Computed values

We ran HSE03 on Sc2AsSb (P4/mmm) and found that its theoretical band gap E_g is 0.0 eV.

We ran r²SCAN on PbZn3SeTe3 (#38) (keeping the HgZn3SeTe3 lattice) and found that its theoretical band gap E_g is 0.0 eV.

We ran HSE06 on ordered HgSe0.5Te0.5 (#115) and found that its theoretical band gap E_g is 0.0 eV.

When PdPt3Si4 (#8) is calculated with HSE06, the theoretical band gap E_g is 0.0 eV.

When CdGaBiTe (#160) (keeping the CdGaSbTe lattice) is calculated with PBEsol, the theoretical band gap E_g is 0.0 eV.

When RbTiPO5 (Pna21) (at 2.5 GPa) is calculated with DD-r2SCANH, the theoretical band gap E_g is 6.0 eV. As measured, RbTiPO5 (Pna21) at ambient pressure has an optical gap of 3.22 eV (along c, polarized transmission).

We ran HSE06 on BeCo2Si (P4/mmm) and found that its theoretical band gap E_g is 0.0 eV.

We ran HSE03+SOC on Zr4Ta2SiC4 (C2/m) (at 2 GPa) and found that its theoretical band gap E_g is 0.0 eV.

When LaGaO3 (Imma) is calculated with HSE06, the theoretical band gap E_g is 5.2 eV. Experimentally, LaGaO3 (Pnma) has a band gap of 4.4 eV.

We ran vdW-DF-C09 on SrCu2GeSb2 (#164) ((0001) biaxial strain, ε = +2%) and found that its theoretical band gap E_g is 0.0 eV.

When C8H7SbS2 (#4) is calculated with HSE06+D3, the theoretical band gap E_g is 1.6 eV.

When C7H5Br2NO2 (#2) (ε = +3% along [001], all other strain components zero) is calculated with r2SCAN+D3(BJ), the theoretical band gap E_g is 2.9 eV.

We ran HSE06 on MgVF5 (C2/c) and found that its theoretical band gap E_g is 3.5 eV.

We ran TPSS on Tl2MnSnTe4 (#121) and found that its theoretical band gap E_g is 0.6 eV.

When α-gallium(III) oxide (#167) ([0001], [11-20] shear strain component = +0.75%) is calculated with PBEsol, the theoretical band gap E_g is 2.7 eV. As measured, unstrained Ga2O3 (α, corundum, R-3c) has a band gap of 5.1 eV.

When C3H9ClSi (P21/m) (at 4 GPa) is calculated with r2SCAN+D3(BJ), the theoretical band gap E_g is 6.7 eV.

We ran HSE06 on Ba3ZnP2O (#123) and found that its theoretical band gap E_g is 1.2 eV.

When CdPbF6 (#148) is calculated with DSH, the theoretical band gap E_g is 5.5 eV.

We ran r2SCAN+rVV10 on C7H5BrO2 (P21) and found that its theoretical band gap E_g is 2.4 eV.

When LuAlB2O6 (R-3) is calculated with DD-r2SCANH, the theoretical band gap E_g is 9.4 eV.

We ran HSE06 on Y3Sc3Al2N8 (#160) (-0.75% uniaxial deformation along [1-100]) and found that its theoretical band gap E_g is 1.1 eV.

We ran LDA on ordered Ge0.875Si0.125 (#215) (remark: doubtful: the gap is so narrow that the bands may be crossed or inverted) and found that its theoretical band gap E_g is 0.1 eV.

When Hg3Ga2O6 (#167) is calculated with HSE06, the theoretical band gap E_g is 3.3 eV.

We ran PBEsol on ZrVPd2Si4 (#47) and found that its theoretical band gap E_g is 0.0 eV.